AgInSe2 [R-3m], +0.75% biaxial strain in the (11-20) plane by GGA-PBEsol (remark: without LO-TO splitting) → highest Γ-point phonon frequency 163 cm⁻¹ [experiment: unstrained AgInSe2 (I-42d): highest zone-centre phonon 219 cm⁻¹ (single crystal, polarised far-infrared reflectivity at room temperature)]
hexagonal Fe₃PbSb₂ [P6̄m2] by GGA-PBEsol → DOS within ~0.2 eV of E_F 0.905 states/eV per atom, spin polarization ratio near the Fermi energy -39.50 %, VRH shear modulus G 45.23 GPa, Young's modulus (Voigt–Reuss–Hill average) 116.2 GPa, elastic stiffness constant C11 162.2 GPa, elastic stiffness constant C12 78.46 GPa